DFT results

| Formula | Space group | System | Theory | Remark | Result | experiment |
|---|---|---|---|---|---|---|
| LiZn2GaO4 | I-42m | - | PET-MAD-S 1.6 (machine-learned potential) | - | min. optical phonon freq. at Γ (imag. as negative) 155.3 cm-1; isotropic average of the lattice thermal conductivity tensor at room temperature 24.16 W m⁻¹ K⁻¹; in-plane (⊥ c) lattice thermal conductivity at room temperature 23.25 W m⁻¹ K⁻¹; κ_ph ∥ c at room temperature 25.98 W m⁻¹ K⁻¹; lattice thermal conductivity (κ_xx + κ_yy + κ_zz)/3 at room temperature with one isotope per element 25.69 W m⁻¹ K⁻¹ | - |
| NaAlI4 | I-4 | - | DFT (LDA) | without LO-TO splitting | highest-frequency Γ mode without LO–TO splitting 342 cm-1 | - |
| monoclinic Ga2O3 | - | +1.5% (010) biaxial strain | PET-OMAD-S (machine-learned potential) | - | energy relative to the unstrained structure 5.076 meV atom⁻¹; average in-plane stress (tensile positive) 4.990 GPa | - |
| cubic GaAs | - | ε_[001] = +4.5%, uniaxial | BLYP | - | atomic volume 26 Å3/atom | unstrained GaAs (F-43m): volume = 22.59 Å³/atom (diffraction) |
| pyrite-type SnO2 | Pa-3 | [110]–[001] shear strain: +0.75% | HISS | without LO-TO splitting | highest-frequency Γ mode without LO–TO splitting 704 cm-1 | unstrained SnO2 (rutile, P42/mnm): highest zone-centre phonon = 777 cm⁻¹ (single crystal, B2g mode) |
| NbIrGa | P-62m | - | vdW-DF-C09 | - | electronic DOS in a window of about ±0.2 eV centered on the Fermi energy 0.383 states/eV per atom | - |
| In3Sn2PbSb3 | R3 | - | DFT-HSE06 | - | longitudinal sound speed in the polycrystalline material 2.850 km/s; polycrystalline shear wave velocity 1.590 km/s; Debye temperature from elastic wave velocities 170.0 K | - |
| BaCu4P2 | Cmmm | - | DFT-r2SCAN | - | formation energy from the elements -0.5 eV/atom | - |